Computed values

Compound	Space group	System	measured	Functional	Remark	ω_max(Γ) [cm^-1]
Al2InP2Sb	I-4m2	-	-	PET-OMat-S (machine-learned potential)	without LO-TO splitting	379
AlGaLa2	Amm2	in the La2AlSi lattice	-	HSE06	without LO-TO splitting	295
VPb2I6	C2/m	-	-	r²SCAN+rVV10	without LO-TO splitting	187
LiZnNO4	I-4	-	-	r2SCAN	without LO-TO splitting	944
AsCaLi	I4/mmm	-	-	HSE06	without LO-TO splitting	358
TaCo2Al	P4/mmm	-	-	r2SCAN	without LO-TO splitting	357
CaNiAg	Imma	-	-	MACE-MPA-0 (machine-learned potential)	without LO-TO splitting	181
BGa2As2Sb	P3m1	-	-	PET-OMat-S (machine-learned potential)	without LO-TO splitting	584
In3Ga2Bi2	C2/m	-	-	PBEsol	without LO-TO splitting	206
NOV	P21/c	-	-	PET-MAD-S 1.6 (machine-learned potential)	without LO-TO splitting	776
Li7O6Ta	R3	(0001) biaxial strain, ε∥ = +2.4%, ε⊥ = 0	-	PBEsol	without LO-TO splitting	712
zincblende TeZn	-	ε_biax = -1.5% in the (001) plane	unstrained TeZn (F-43m): highest zone-centre phonon 176.8 cm⁻¹ (inelastic neutron scattering at room temperature)	r2SCAN	without LO-TO splitting	181